Computed values

milotaite (PdSbSe) was studied in PBEsol with the coupling to phonons, where its Sommerfeld coefficient equals 4.34 mJ/(mol K²).

BaHF [P4/nmm] (compare: mixture) was studied in PBE, where its volume per atom (PBE) equals 17.94 A^3/atom and its energy of formation calculated with the PBE functional equals -2.139 eV/atom.

Within r2SCAN+U, NaCo2AuO4 [P-6m2] is found to have a calculated Eg^dir of 1.76 eV.

Within PBEsol, from the optical spectrum, CaMg5Pd2 [Amm2, no. 38] (wavelength: 532, thickness: 10) is found to have a free-carrier plasma frequency ωp of 5.50 eV.

LiGa2SbSe2 [I-4m2, no. 119] was studied in r2SCAN+rVV10, where its volume equals 24.8 A^3/atom.

Within r²SCAN, ordered Li2Ba0.5Ca0.5Pt2 [P4/mmm, no. 123] is found to have a calculated density of 8.44 g/cc, an energy relative to competing phases of 39 meV per atom, a cohesive energy per atom of 4.00 eV/atom and a density of states at the Fermi level of 0.28 per eV per atom.

Within PBE, PdBe12 [I4/mmm, no. 139] (compare: mixture) is found to have a volume per atom (PBE) of 8.51 A^3/atom and an energy of formation calculated with the PBE functional of -0.064 eV/atom.

Within r²SCAN, DyMg5CuAg3 [R3m] is found to have a calculated density of 5.77 g/cc, an energy relative to competing phases of 47 meV per atom and a density of states at the Fermi level of 0.47 per eV per atom.

ScGaSb2O6 [R3] was studied in r2SCAN+rVV10, where its calculated Eg equals 3.21 eV.

SrSnS2 [Pm] was studied in r²SCAN, where its maximum eigenvalue of the hole effective-mass tensor equals 0.15 m0, its vertical energy spacing from the valence band edge to the next band below equals 2.89 eV, its smallest splitting between the lowest and next conduction bands near the conduction band minimum equals 0.57 eV, its closest approach in energy of the top valence band to the next lower band around the VBM equals 2.77 eV and its average effective mass of the heavier carrier (r2SCAN) equals 0.16 m0.

PtGeSe [Pca21] was studied in r²SCAN, where its calculated density equals 10.33 g/cc, its energy relative to competing phases equals -187 meV per atom and its cohesive energy per atom equals 4.65 eV/atom. In experiments on it, the density is 10.57 g/cm³ (X-ray density).

Within r²SCAN, Zr3CdAl [Cmmm] is found to have a volume of 20.9 A^3/atom.

Within r²SCAN, YCo4B [P6/mmm] is found to have a volume of 12.3 A^3/atom. When YCo4B (P6/mmm) is measured, the volume is 12.54 Å³/atom (diffraction).

Within r²SCAN, FrB3O5 [P212121, no. 19] is found to have a net spin moment of 0.00 Bohr magnetons per atom.

Within r2SCAN+rVV10, delafossite silver indium oxide is found to have a calculated EP at the smallest direct gap of 0.00 eV.

CePt5Si [P4/mmm, no. 123] was studied in r2SCAN with the coupling to phonons, where its Sommerfeld constant γ from r2SCAN equals 9.11 mJ/(mol K²).

CaIn3P3 [P3m1, no. 156] was studied in r²SCAN, where its formation energy equals -0.65 eV/atom.

Within r2SCAN+rVV10, for the best-conducting or the mean polarisation, ThCBr [C2/m, no. 12] is found to have a lowest plasmon energy (best-conducting or mean polarization) of 1.50 eV.

Within r2SCAN+rVV10 with independent particles and HSE06's gap, at long wavelengths, Na4P2Se6 [Cmce] is found to have a Δn(ω→0) in the IPA of 0.139 and a zero-frequency IPA refractive index n(0) of 2.28.

ScMgIn4 [P4/mmm, no. 123] (wavelength: 300, thickness: 10) was studied in PBE, where its C* value in CIELAB colour space equals 3, its fraction of incident solar radiation absorbed by a flat surface equals 25 %, its light transmittance τv of a layer of thickness 10 nm under daylight illumination equals 18 %, its width of the hyperbolic energy window equals 0.00 eV and its difference in %R between polarizations (λ = 300 nm) equals 4 points.

Within optB86b-vdW, BaRh2P2 [I4/mmm, no. 139] is found to have a calculated density of 6.89 g/cc, an energy relative to competing phases of -93 meV per atom and a density of states at the Fermi level of 0.67 per eV per atom.

Within r2SCAN+rVV10, BeAs2 [I4122, no. 98] is found to have a calculated density of 4.91 g/cc, an energy relative to competing phases of 244 meV per atom and a cohesive energy per atom of 3.33 eV/atom.

HfTi2Ru3 [P4/mmm] was studied in r²SCAN, where its calculated density equals 10.49 g/cc, its energy relative to competing phases equals 27 meV per atom, its cohesive energy per atom equals 6.59 eV/atom and its density of states at the Fermi level equals 0.22 per eV per atom.

GaSn8Ge [I-4, no. 82] was studied in PBEsol, where its PBEsol orientation-averaged coefficient of linear thermal expansion α at 300 K in the full quasiharmonic approximation equals 5.9 ×10⁻⁶ K⁻¹ and its PBEsol percentage of the other modes' thermal expansion cancelled at 300 K by phonons that stiffen on expansion equals 39 %.

Within r2SCAN+rVV10, In9Ta4F24 [P-3] (no spin) is found to have a calculated density of 5.37 g/cc, a cohesive energy per atom of 4.78 eV/atom and a density of states at the Fermi level of 0.085 per eV per atom.

AgScS2 [P63mc, no. 186] was studied in r2SCAN+rVV10, where its static k value equals 22.7.

Within r2SCAN+rVV10, KInTe2 [I4/mcm] is found to have a calculated density of 5.01 g/cc, an energy relative to competing phases of -95 meV per atom and a cohesive energy per atom of 3.03 eV/atom.

K2PbF6 (potassium hexafluoroplumbate) [P-3m1, no. 164] was studied in HSE06, where its calculated Eg^dir equals 5.54 eV.

Within HSE06, FrPb2Ta3O10 [Amm2, no. 38] is found to have a calculated Eg^dir of 4.54 eV.

Within r2SCAN+rVV10, (CF4)(ClF) [R3m, no. 160] is found to have a volume of 15.4 A^3/atom.

CaMgHf2N4 [R-3m, no. 166] was studied in r²SCAN, where its optical dielectric constant equals 7.64, its lowest optical phonon frequency at Γ equals 64 cm⁻¹, its highest zone-centre phonon wavenumber with the longitudinal-optical (LO) correction equals 668 cm⁻¹, its lowest polar phonon frequency equals 143 cm⁻¹ and its zero-frequency birefringence equals 2.88.

Within r2SCAN, averaged at 300 K, PbCdI4 [P2/m] is found to have an average hole effective mass of 1.17 m0.